Task: estimate the PBEsol+D3 result for the Ca$_{2}$SrN$_{2}$(11$\bar{2}$0) surface in P$\bar{3}$m1 (5.9 Å thick) (remark: doubtful: it includes the strain energy of another functional's geometry).
Answer: surface energy 1.51 J m⁻²

Task: estimate the hybrid DFT (HSE06) result for TaYN$_{2}$O in Ima2.
Answer: calculated bandgap 1.74 eV
When TaYN2O (alloy, Pnma) is measured, the band gap is 2.1 eV (diffuse reflectance).

Q: What does DFT-LDA give for Ba2MgH6 in P-3m1?
A: The formation energy from the elements is -0.61 eV atom⁻¹.

Task: estimate the DFT (PBEsol) result for the (110) surface of ZrAuIn in F-43m (11.3 Å film).
Answer: workfunction 4.14 eV

Q: What does B1WC give for a Pd-on-Si substitution (Pd$_\text{Si}$) in silicon disulfide in P2$_{1}$/c (substituted fraction x = 1/12) (remark: doubtful)?
A: The calculated maximum gap around the Fermi energy is 1.659 eV.

Q: What does DFT (r2SCAN) give for a neutral Pt vacancy (V$_\text{Pt}$) (site 3 of 5) in GaPt$_{12}$Y$_{3}$ in P4/mmm (32-atom supercell)?
A: The DOS near E$_{F}$ (about ±0.4 eV) is 0.597 states/eV per atom.

Task: estimate the HSEsol result for the NbZrSb(100) surface in Pnma (11.0 Å thick).
Answer: DOS near E$_{F}$ (about ±0.2 eV) 0.508 states/eV per atom

Q: What does PET-OMat-S (machine-learned potential) give for a Re-on-Pd substitution (Re$_\text{Pd}$) in cubic palladium diselenide (substituted fraction x = 1/8)?
A: The substitutional energy is 0.49 eV.

Task: estimate the MACE-MPA-0 (machine-learned potential) result for a neutral Sr vacancy (site 2 of 3) in Sr9CaSi6 in C2/m (32-atom cell, from the pure elements).
Answer: formation enthalpy 1.71 eV

Q: What does r²SCAN+SOC give for La$_{4}$AsTe$_{7}$ in P$\bar{4}$m2 (remark: doubtful)?
A: The DOS near E$_{F}$ (about ±0.4 eV) is 0.198 states/eV per atom.

Q: What does DFT (PBEsol) give for NiCo$_{3}$Yb$_{2}$Si$_{4}$ in C222?
A: The density ρ is 8.175 g/cm³, the mean nearest-neighbour distance is 2.382 Å, the unit-cell parameter a is 5.385 Å, the unit-cell edge length b is 9.724 Å, the c lattice constant is 5.383 Å and the Ni–neighbour distance averaged over the 4 closest atoms is 2.268 Å.

Q: What does DFT (r2SCAN) give for Ga$_{2}$ScF$_{9}$ in P$\bar{3}$m1?
A: The formation energy from the elements is -3.34 eV atom⁻¹.

Task: estimate the DFT (r2SCAN) result for the In$_{3}$PdRh$_{2}$Y$_{3}$(10$\bar{1}$0) surface in P$\bar{6}$2m (12.9 Å thick).
Answer: workfunction 3.40 eV

Task: estimate the DFT (r2SCAN) result for the (110) surface of RhPt in I41/amd (8.2 Å film).
Answer: workfunction 4.95 eV

Q: What does DFT (r2SCAN) give for the InCo$_{8}$(001) surface in I4/mmm (5.3 Å thick)?
A: The DOS near E$_{F}$ (about ±0.2 eV) is 0.637 states/eV per atom, the spin polarization near the Fermi level is -51.09 % and the maximum site-projected spin moment is 2.010 μ_B.

Task: estimate the WC result for a neutral Si vacancy (V$_\text{Si}$) (next to 1 Mo, 2 Nb, 5 Si and 2 W) in Mo$_{2}$WNbSi$_{8}$ in I4/mmm (24-atom supercell).
Answer: DOS near E$_{F}$ (about ±0.4 eV) 0.405 states/eV per atom